| formula | symmetry | method | formation energy from the elements [eV/atom] | experimental value |
|---|---|---|---|---|
| LaAuIn | P-62m | r²SCAN | -0.87 | - |
| Ca3Al2O6 | P1, triclinic | r²SCAN | -3.17 | Ca3Al2O6 (Pa-3): formation enthalpy = -3559 kJ/mol (298 K) |
| Hg3(BO3)(PO4) | Pna2_1, orthorhombic | r²SCAN | -1.45 | - |
| YC | C2/m | rev-vdW-DF2 | -0.33 | - |
| CdAlSbTe | R3m, rhombohedral | r2SCANh | -0.44 | - |
| MgGeTeO6 | P4_2nm, tetragonal | r²SCAN | -1.80 | - |
| Rb24La7YSb16O48 | P-3m1 | r²SCAN | -2.14 | - |
| Sc7Ag2Te2 | Imm2, orthorhombic | r2SCAN+rVV10 | -0.58 | - |
| CdInCrS4 | Imma, orthorhombic | r2SCAN+rVV10 | -0.90 | - |
| Na2ZnSiSe4 | I-4, tetragonal | r2SCAN+rVV10 | -0.94 | - |
| Ca4Zn3Al | Pmm2 | r²SCAN | -0.25 | - |
| Ce2FeIr3 | R-3m, rhombohedral | r²SCAN | -0.73 | - |
| TlAgS | Pnma, orthorhombic | r2SCAN+rVV10 | -0.28 | formation enthalpy = -72.91 kJ/mol (298 K, EMF) |
| LiNiO2 | C2/m, monoclinic | r²SCAN | -1.54 | LiNiO2 (R-3m): formation enthalpy = -593.2 kJ/mol (powder, 298 K, high-temperature oxide melt drop solution calorimetry) |
| Ca16HfV15O48 | P-1, triclinic | r2SCAN+U | -2.99 | - |
| Ca2CrWO6 | P-1 | r2SCAN+U | -2.77 | - |
| CaMgAu | Pnma, orthorhombic | r²SCAN | -0.69 | - |
| BaHg12Cd11O24 | C2/m | r²SCAN | -0.92 | - |
| hcp Fe | - | r²SCAN | 0.17 | - |
| Ruddlesden–Popper Ba3Sn2O7 | - | HSE | -2.34 | - |
| YbAgS2 | I41/amd | r2SCAN+rVV10 | -1.40 | - |
| Sr24Sn3CO32 | Pm-3m | r2SCANh | -2.58 | - |
| ScSnO2 | R-3m, rhombohedral | r²SCAN | -2.64 | - |
| Ti2CuSi2 | C2/m | r²SCAN | -0.63 | - |
| Hf2Zr2O | P4/mmm, tetragonal | DFT-LDA | -1.26 | - |
| CaMn2F6 | P4_2/mnm, tetragonal | r2SCAN+rVV10 | -3.33 | - |
| MgNi2Sn | Fm-3m, cubic | r²SCAN | -0.23 | - |
| Co8Rh15WS32 | R-3m | r²SCAN | -0.59 | - |
| RhZn | Pm-3m, cubic | r²SCAN | -0.44 | - |
| AgZn2InS4 | I-4, tetragonal | HSE | -0.75 | - |
| MoSeS | P-3m1 | r2SCAN+D4 | -0.86 | - |
| La3ScO6 | Ia-3, cubic | HSE | -3.50 | - |